* B4P3N (Imm2): RPA@r2SCAN E_f -0.17 eV/atom
* PbOsNbLi (F-43m): r2SCAN meta-GGA crystallographic density Dx 12.50 g/cm3, mean nearest-neighbour (NN) spacing 2.778 angstrom, a-axis lattice constant 6.416 angstrom, mean Pb-site bond distance (CN = 8) 2.778 angstrom
* RbF2 (I4/mmm), uniaxial strain ∥ [100]: +2%: DFT (PBEsol) (remark: without LO-TO splitting) highest optical phonon frequency at Γ 424 cm⁻¹
* ZrV2 (I4/mmm): SCAN+rVV10 volume 16.4 Å³ per atom; vs experiment: ZrV2 (Fd-3m): volume = 17.23 Å³/atom (diffraction)